Calculated properties

GFN1-xTB (tight binding) predicts that Ti₅CN₄ (space group R3̄m, No. 166) ((112̄0) plane strained biaxially by -2%) has a strain energy per atom of 9.632 meV atom⁻¹ and an average in-plane normal stress (+ tensile, − compressive) of -8.607 GPa.
revTPSS predicts that WO3 (space group P21/c) has an electron band mass of 0.47 m_e.
DFT-PBE gives cesium strontium chloride (CsSrCl₃) (space group P1, No. 1) a lattice constant a of 5.713 Å, a unit-cell edge length b of 5.713 Å, a cell length c of 5.713 Å, a volumetric mass density of 2.911 g cm⁻³, a ⟨dNN⟩ of 3.072 Å and a minimum first-shell distance around Cl of 2.854 Å.
DFT (r2SCAN) predicts that BaSr₃ (space group Fm3̄m, No. 225) has a density of states within about 0.2 eV of the Fermi energy of 1.417 states/eV per atom, a mean Fermi velocity ⟨vF⟩ of 2.572 10⁵ m/s, an arithmetic mean of the Voigt and Reuss shear moduli of 6.03 GPa, a VRH-averaged elastic modulus E of 15.31 GPa, an elastic tensor component C11 of 14.05 GPa and an elastic tensor component C12 of 9.54 GPa.
DFT-PBE gives GeSnO₄ (space group P2₁/c, No. 14) ((001) plane strained biaxially by -0.8%) a maximum distance from Sn to its first-shell neighbors of 2.090 Å and an out-of-plane strain ε⊥ for the (001) orientation of 0.575 %.
PET-OMat-S (machine-learned potential) predicts that CsLiPb₂Cl₆ (space group P4/mmm, No. 123) (remark: without LO-TO splitting) has a maximum zone-center phonon frequency (no LO-TO splitting) of 249 cm-1.
rVV10 predicts that ScBN₂ (space group P6̄m2, No. 187) (at the lattice parameters of AlBN₂) (remark: doubtful) has a density of states within about 0.2 eV of the Fermi energy of 0.154 states/eV per atom.
DFT-PBEsol predicts that MgCd₂Te₃ (space group P3m1, No. 156) (uniaxial strain ∥ [112̄0]: +2.4%) has an average transverse strain of -0.841 %.
EAM (force field) gives Co₂AlPb₂ (space group P3̄m1, No. 164) ((0001) plane strained biaxially by +1%) an average volume per atom of 21.7 Å3/atom.
PBEsol+D3 gives MgCdTe₂ (space group R3m, No. 160) an elastic tensor component C33 of 61.46 GPa, an elastic tensor component C44 of 9.84 GPa, a Poisson's ratio (Voigt–Reuss–Hill average) of 0.371, an aggregate compressional wave velocity VP of 3.423 km/s, a transverse sound velocity vt of the polycrystalline aggregate of 1.550 km/s and an elastic-constant Debye temperature TD of 161.6 K.
PW91 predicts that alpha-aluminum trifluoride has a calculated band gap Eg of 8.02 eV. Experimentally, it has a band gap of 11.0 eV (approximate value).
DFT-PBE predicts that W2TeO9 (space group Cmmm) has a calculated band gap Eg of 0.65 eV.
LDA+U predicts that Li₂InGaO₄ (space group P6̄m2, No. 187) has a harmonic average of the effective mass of holes over crystal directions of 1.480 m_e.
vdW-DF-cx gives WTe2 (space group Pmn21) (+2.25% shear strain between [010] and [100]) a density of states within about 0.4 eV of the Fermi energy of 0.296 states/eV per atom.
SevenNet-l3i5 (machine-learned potential) predicts that CoPt₂Ni (space group I4̄m2, No. 119) (remark: without LO-TO splitting) has a maximum zone-center phonon frequency (no LO-TO splitting) of 199 cm-1.
DFT-PBEsol gives HfZrN₂ (space group P4/mmm, No. 123) ((001) plane strained biaxially by -1%) (remark: without LO-TO splitting) a maximum zone-center phonon frequency (no LO-TO splitting) of 547 cm-1.
PET-OMat-S (machine-learned potential) gives stannite-type CZGSe (4 GPa) an average volume per atom of 21.3 Å3/atom. In the lab, Cu2ZnGeSe4 (I-42m) at ambient pressure shows a volume of 21.73 Å³/atom (diffraction).
DFT (r2SCAN) predicts that a 2D slab of Ge₄P₂BrCl (ΔL/L0 = +6% along the in-plane direction orthogonal to a shortest lattice vector, other dimensions clamped) (remark: doubtful) has a conduction band minimum below the vacuum level of 4.28 eV.
GFN1-xTB (tight binding) gives In₄Ga₃AlN₈ (space group Pm, No. 6) (remark: without LO-TO splitting) a maximum zone-center phonon frequency (no LO-TO splitting) of 500 cm-1.
DFT-PBEsol predicts that lead zirconium oxide (PbZrO₃) (space group Amm2, No. 38) (+1.6% biaxial strain in (001), no Poisson relaxation) has a harmonic average of the effective mass of holes over crystal directions of 0.614 m_e, a strain energy per atom of 7.120 meV atom⁻¹ and an average in-plane normal stress (+ tensile, − compressive) of 5.160 GPa.
r²SCAN+rVV10 gives a 2D slab of TaMoS₄ (at the lattice parameters of TaMoSe₄) a work function Φ of 6.21 eV.
DFT-PBE gives TiNiSi₂ (space group Pmn2₁, No. 31) ((001) plane strained biaxially by +1.6%) a density of states within about 0.2 eV of the Fermi energy of 0.380 states/eV per atom.
DFT-PBE predicts that HfZr2TiO8 (space group P-4m2) has a formation enthalpy of -3.29 eV atom⁻¹.
DFT-PBE predicts that HfSiO4 (space group F-43m) (+2% biaxial strain in the (001) plane) (remark: without LO-TO splitting) has a maximum zone-center phonon frequency (no LO-TO splitting) of 1041 cm-1. Experiment gives unstrained HfSiO4 (I41/amd) a highest zone-centre phonon of 1018 cm⁻¹ (Raman spectroscopy).
DFT-PBEsol predicts that NbAg (space group P4/mmm, No. 123) ((001) plane strained biaxially by -1.5%) has an average volume per atom of 16.6 Å3/atom.
PET-OMat-S (machine-learned potential) gives cubic double perovskite Sr₂AlSbO₆ (uniaxial strain ∥ [110]: +0.75%) a strain energy per atom of 0.536 meV atom⁻¹ and a uniaxial tensile stress (negative in compression) of 1.896 GPa.
DFT (r2SCAN) gives Ta₃VN₄O₄ (space group Cm, No. 8) (+3% [010] uniaxial strain, lateral dimensions fixed) a strain energy per atom of 12.12 meV atom⁻¹ and a uniaxial tensile stress (negative in compression) of 10.19 GPa.
DFT (r2SCAN) predicts that InGaAs2 (space group P3m1) (-0.8% biaxial strain in the (0001) plane) (remark: without LO-TO splitting) has a maximum zone-center phonon frequency (no LO-TO splitting) of 262 cm-1.
WC predicts that magnesium metasilicate (MgSiO₃) (space group R32, No. 155) has a lowest zone-centre optic mode frequency (negative when imaginary) of 204.1 cm-1.
PET-MAD-S 1.6 (machine-learned potential) gives K3As (space group Fm-3m) an average volume per atom of 32.7 Å3/atom. In the lab, K3As (P63/mmc) shows a volume of 36.99 Å³/atom (diffraction).
DFT-PBE predicts that rock salt tin(II) selenide (space group Fm3̄m, No. 225) (uniaxial strain ∥ [001]: +1.5%) has a strain energy per atom of 2.203 meV atom⁻¹ and a uniaxial tensile stress (negative in compression) of 1.645 GPa.
DFT-PBEsol predicts that wurtzite CuI (space group P63mc) has a calculated minimum vertical band gap of 1.220 eV. Experimentally, CuI (F-43m) has a band gap of 2.95 eV.